Crystal & Symmetry & Case & Method & Remark & Result & experimental value \\
\hline
D022 NbNi$_3$ & - & -1% uniaxial deformation along [001] & r²SCAN & - & average volume per atom 12 Å^3/atom & unstrained NbNi3 (I4/mmm): volume = 12.14 Å³/atom (diffraction) \\
Fe$_3$Pd$_2$Ni & C2/m, #12 & under 9 GPa & vdW-DF-C09 & - & net magnetization 1.6 Bohr magnetons per atom & - \\
Ag2GeS3 & Cm & - & SOGGA & - & average DOS within approximately ±0.4 eV of the Fermi level 0.395 states/eV per atom & - \\
NaBaHfNbO6 & F-43m & - & GGA-PBEsol & - & unit-cell edge length a 8.106 Å; crystallographic density D$_x$ 6.581 g/cm³; average nearest-neighbor distance 2.170 Å & - \\
CoPSiO & Pmc2$_1$, #26 & - & PET-OMat-S (machine-learned potential) & without LO-TO splitting & ω$_{max}$(Γ) 971 1/cm & - \\
Ag$_9$Cu & Pmmm, #47 & - & rev-vdW-DF2 & doubtful: the k-mesh, or the interpolation on it, may be too coarse & average DOS within approximately ±0.2 eV of the Fermi level 0.252 states/eV per atom & - \\
BaRhAsO$_6$ & P-31c, #163 & - & HSE & - & calculated band gap 1.6 eV & - \\
Mg$_2$Y$_3$ & P4/mmm, #123 & under 1.5 GPa & r²SCAN & - & average volume per atom 28 Å^3/atom & - \\
Sn7Ge5 & Cm & - & PET-OMAD-S (machine-learned potential) & - & incompressibility 59 GPa & - \\
Sc2MnCo3 & P-3m1 & - & RPA@PBEsol & doubtful: it includes the strain energy of another functional's geometry & enthalpy of formation -0.2 eV/atom & - \\
CoRuNi$_2$Cu$_8$ & I4/mmm, #139 & - & GGA-PBEsol & - & average volume per atom 11 Å^3/atom & - \\
Cs$_2$KSnOF$_5$ & I4mm, #107 & - & HSE & - & elastic modulus C$_{33}$ 43.39 GPa; elastic modulus C$_{44}$ 14.68 GPa; Poisson's ratio from the Hill-averaged bulk and shear moduli 0.269; polycrystalline P-wave velocity 3.385 km/s; transverse elastic wave velocity in the polycrystal 1.903 km/s; θ$_D$ from the mean sound velocity 231.5 K & - \\
Sn3HfS3Se5 & P3m1 & +2% biaxial strain in the (0001) plane & HLE17 & - & E$_{onset}$ (α = 10 μm⁻¹) 1.909 eV; optical reflectance for 589 nm light 33.12 %; real refractive index (589 nm) 3.529; optical constant k at λ = 589 nm 0.771; real refractive index (193 nm) 1.931; optical constant k at λ = 193 nm 2.118 & - \\
BaPdIrSi$_2$ & I-4m2, #119 & - & GGA-PBEsol & - & enthalpy of formation -0.7 eV/atom & - \\
chalcopyrite MgSiP$_2$ & - & +1% uniaxial deformation along [100] & r²SCAN & - & effective mass of electrons 0.35 m0 & - \\
Bi1 I6 In1 K2 & R3 & - & GGA-PBEsol & - & effective mass of electrons 0.27 m0 & - \\